As measured, bulk LiGaTe2 (I-42d) has a band gap of 2.41 eV. With PBEsol0, we obtain for a LiGaTe2(11-20) slab (R3m, no. 160) (19.8 Å film) a computed E_gap of 1.55 eV.

With GGA-PBE, we obtain for Mn3FeCo4B4 (Amm2, no. 38) a computed E_gap of 0.00 eV.

Calculations on a Na3PN2O6(010) slab (Imm2, no. 44) (5.2 Å film) with r²SCAN yield a computed E_gap of 2.93 eV.

As measured, WSSe (P3m1) has an optical gap of 1.9 eV (film, 1 layer, 0 K, photoluminescence). With r2SCAN+D3(BJ), we obtain for a 2D sheet of WSSe (P-3m1, no. 164) (4 layers) a computed E_gap of 1.09 eV.

Calculations on Ge2Bi2SeSTe3 (Cm, no. 8) with LDA (remark: doubtful: the k-points may have missed a band edge, or a crossing of bands) yield a computed E_gap of 0.16 eV.

Experiment gives NaBiS2 (alloy, Fm-3m) a band gap of 1.4 eV (nanostructure, optical absorption). Calculations on a NaBiS2(11-20) slab (R-3m, no. 166) (4.0 Å film) with LDA yield a computed E_gap of 2.08 eV.

Calculations on Ga6AlInN8 (Pm, no. 6) with HSE06@PBE yield a computed E_gap of 2.47 eV.

Calculations on a CdZnSeTe(11-20) slab (R3m, no. 160) (8.4 Å film) with GGA-PBE yield a computed E_gap of 1.61 eV.